{"compound": "Sr2MnSnO6", "space_group": "No. 87", "method": "WC", "maximum local spin moment [Bohr magnetons]": 2.632}
{"compound": "Cu2GaBS4", "space_group": "No. 121", "method": "MACE-MPA-0 (machine-learned potential)", "c44 [GPa]": 48.68, "isotropic Poisson ratio (VRH)": 0.327, "longitudinal wave velocity of the polycrystalline aggregate [km s⁻¹]": 5.687, "polycrystalline transverse sound velocity [km s⁻¹]": 2.886, "ΘD (elastic) [K]": 377.6}
{"compound": "rock-salt titanium(III) nitride", "space_group": "No. 225", "system": "-1.2% biaxial strain parallel to (111)", "method": "r²SCAN", "cell parameter a [Å]": 4.210, "crystallographic density Dx [g cm⁻³]": 5.509, "mean nearest-neighbour distance [Å]": 2.105, "shortest Ti nearest-neighbour distance [Å]": 2.105, "first-shell Ti bond distance (max.) [Å]": 2.105, "(111) out-of-plane strain [%]": 0.796, "measured": "unstrained TiN (Fm-3m): a = 4.242 Å (X-ray diffraction), density = 5.43 g/cm³ (theoretical density)"}
{"compound": "SrMgSb", "space_group": "No. 139", "method": "HSE06", "atomic volume [Å3/atom]": 29.6}
{"compound": "W5Mo3", "space_group": "P-4m2", "method": "PET-MAD-S 1.6 (machine-learned potential)", "heat of formation [eV/atom]": 0.15}
{"compound": "GeIBr2", "space_group": "No. 12", "method": "PET-OMat-S+D3(BJ) (machine-learned potential)", "minimum optical phonon frequency ω_min at the Γ point (imaginary modes negative) [1/cm]": 27.66}
{"compound": "Ga2AlNP2", "space_group": "No. 119", "system": "uniaxial strain ∥ [001]: +1.5%", "method": "r²SCAN", "cell parameter a [Å]": 3.631, "cell length c [Å]": 15.59, "crystallographic density Dx [g cm⁻³]": 3.916, "mean nearest-neighbour distance [Å]": 2.198, "shortest P nearest-neighbour distance [Å]": 2.317, "first-shell P bond distance (max.) [Å]": 2.322}
{"compound": "KTlS", "space_group": "No. 11", "method": "mBEEF", "conduction-band effective mass [m_e]": 0.48}
{"compound": "ZnCd2C3N6", "space_group": "No. 12", "system": "under an applied pressure of 16 GPa", "method": "HSE06", "minimum optical phonon frequency ω_min at the Γ point (imaginary modes negative) [1/cm]": 78.32}
{"compound": "NbW4Mo", "space_group": "No. 156", "method": "r²SCAN", "Drude plasma energy ħω_p averaged over directions [eV]": 7.253, "ωp (basal plane) [eV]": 7.272, "ωp ∥ c [eV]": 7.215, "ρ0λ averaged over transport directions [10⁻¹⁶ Ω m²]": 8.876, "ρλ figure of merit for basal-plane transport [10⁻¹⁶ Ω m²]": 8.994, "product of resistivity and electron mean free path along the c direction [10⁻¹⁶ Ω m²]": 8.648}
{"compound": "Zn4SSe2Te", "space_group": "No. 25", "system": "shear strain of +2.4% between the [100] and [010] directions", "method": "DD-PBE0", "calculated Eg^dir [eV]": 2.006}
{"compound": "Sr2Ni2Ru2Si3Ge", "space_group": "No. 5", "system": "+1.5% biaxial strain parallel to (001)", "method": "r²SCAN", "first-shell Ru bond distance (max.) [Å]": 2.423, "(001) out-of-plane strain [%]": -0.632}
{"compound": "CsAuMnTe2", "space_group": "No. 67", "system": "with the lattice vectors of CsAuHgTe2", "method": "r²SCAN", "remark": "without LO-TO splitting", "top zone-centre optical mode [1/cm]": 198}
{"compound": "RbBrF2", "space_group": "No. 166", "system": "(0001) in-plane biaxial strain of -2.25%, no out-of-plane cell relaxation", "method": "vdW-DF-cx", "strain energy [meV atom⁻¹]": 4.083, "average in-plane stress (σxx + σyy)/2 (tensile > 0) [GPa]": -1.187}
{"compound": "YFI2", "space_group": "No. 194", "method": "rVV10", "c13 [GPa]": 11.39, "c33 [GPa]": 35.48, "c44 [GPa]": 7.77, "isotropic Poisson ratio (VRH)": 0.296}
{"compound": "In4GaBP6", "space_group": "No. 21", "system": "with the lattice vectors of In4GaBAs6", "method": "r²SCAN", "mean nearest-neighbour distance [Å]": 2.412, "average distance from the P site to its first coordination shell [Å]": 2.455}
{"compound": "face-centered cubic palladium", "system": "uniaxial strain ∥ [111]: +1.6%", "method": "GGA-PBEsol", "intrinsic resistivity at 300 K [μΩ·cm]": 8.0, "measured": "unstrained Pd (Fm-3m): resistivity = 11 μΩ cm (bulk value)"}
{"compound": "C3ClN", "space_group": "P21/m", "method": "r2SCAN+D3(BJ)", "remark": "without LO-TO splitting", "top zone-centre optical mode [1/cm]": 2319}
{"compound": "In2ScAl2N5", "space_group": "R3m", "method": "r²SCAN", "static dielectric constant": 10.7}
{"compound": "Ca2Ti2SnSiO10", "space_group": "No. 5", "system": "+2.25% biaxial strain parallel to (010)", "method": "PET-OMAD-S (machine-learned potential)", "atomic volume [Å3/atom]": 12.7}
{"compound": "Ba2CdH6", "space_group": "No. 225", "method": "vdW-DF3-opt2", "conduction-band effective mass [m_e]": 0.38}
{"compound": "B33 NiTi", "system": "-1.5% biaxial strain parallel to (001)", "method": "HSE06", "DOS within ~0.2 eV of EF [states/eV per atom]": 0.243, "mean Fermi speed [10⁵ m/s]": 3.967, "strain energy [meV atom⁻¹]": 3.958, "average in-plane stress (σxx + σyy)/2 (tensile > 0) [GPa]": -3.558}
{"compound": "Sc2NiGa", "space_group": "No. 123", "method": "r²SCAN", "calculated electronic band gap [eV]": 0.00}
{"compound": "In5AsSb4", "space_group": "No. 82", "method": "GGA-PBEsol", "remark": "without LO-TO splitting", "top zone-centre optical mode [1/cm]": 203}
{"compound": "DyRu2P2", "space_group": "I4/mmm", "method": "r²SCAN", "minimum optical phonon frequency ω_min at the Γ point (imaginary modes negative) [1/cm]": 116.6}
{"compound": "InAl3AsSb3", "space_group": "Cm", "system": "+2% biaxial strain in the (001) plane", "method": "HSE06", "first-shell In bond distance (max.) [Å]": 2.836, "(001) out-of-plane strain [%]": -1.555}
{"compound": "In2Sc2Ni", "space_group": "No. 69", "method": "HSE06", "remark": "doubtful: the k-mesh, or the interpolation on it, may be too coarse", "atomic volume [Å3/atom]": 20.5}
{"compound": "zinc indium selenide", "space_group": "No. 111", "system": "-1% biaxial strain parallel to (001)", "method": "HISS", "calculated electronic band gap [eV]": 2.31, "measured": "unstrained ZnIn2Se4 (I-4): band gap = 1.82 eV"}
{"compound": "dinitrogen oxide", "space_group": "No. 62", "system": "under an applied pressure of 1 GPa", "method": "r2SCAN+D3(BJ)", "remark": "without LO-TO splitting", "top zone-centre optical mode [1/cm]": 2343}
{"compound": "ZnSiAsP", "space_group": "No. 24", "method": "HSE06", "calculated Eg^dir [eV]": 1.903}
{"compound": "Al2MoVN4", "space_group": "No. 156", "method": "RPA@PBEsol", "remark": "doubtful: it includes the strain energy of another functional's geometry", "heat of formation [eV/atom]": -0.79}
{"compound": "ZnInAlTe4", "space_group": "No. 82", "method": "HISS+SOC", "atomic volume [Å3/atom]": 32.4}